DFT results

crystal; space group; system; functional; remark; result; observed
NiCu2Al; No. 216; at the lattice parameters of PtCu2Al; DFT-r2SCAN; -; net magnetic moment μ 0.00 μ_B/atom; -
NbCoGa2; No. 123; -3% axial strain in the [100] direction; DFT-PBEsol; -; frequency of the lowest Γ-point optical mode (negative values denote imaginary frequencies) 122.0 cm⁻¹; -
CsNa2Sb; No. 160; -; DFT-r2SCAN; -; calculated VBM–CBM gap 0.51 eV; -
titanium disulphide; No. 60; -; DFT (LDA); -; average volume per atom 17.6 Å^3/atom; TiS2 (C2/m): volume 39.12 Å³/atom (diffraction)
Hf6NiPt; No. 200; -; DFT (LDA); -; DOS near E_F (about ±0.2 eV) 1.168 states/eV per atom; -
Re3S5Se; No. 156; -; rVV10; -; frequency of the lowest Γ-point optical mode (negative values denote imaginary frequencies) 20.45 cm⁻¹; -
ZrNb2C2; No. 166; -; DFT (LDA); -; DOS near E_F (about ±0.2 eV) 0.302 states/eV per atom; -
CdCu2O3; No. 59; -; DFT-HSE06; -; DOS near E_F (about ±0.4 eV) 0.204 states/eV per atom; -
Pt2Cu; No. 15; -; r2SCAN+SOC; -; average volume per atom 14.2 Å^3/atom; -
MoNiSn; No. 194; -; N12-SX; -; calculated VBM–CBM gap 0.00 eV; -
Na3WO3F3; No. 146; +2.4% axial strain in the [0001] direction; SOGGA11; -; "average high-frequency dielectric constant 2.247; directionally averaged long-wavelength refractive index 1.499; optical birefringence (extraordinary minus ordinary) -0.070"; -
Ba2YAg5S6; No. 12; -; DFT-PBEsol; without LO-TO splitting; highest Γ-point phonon frequency 329 cm⁻¹; -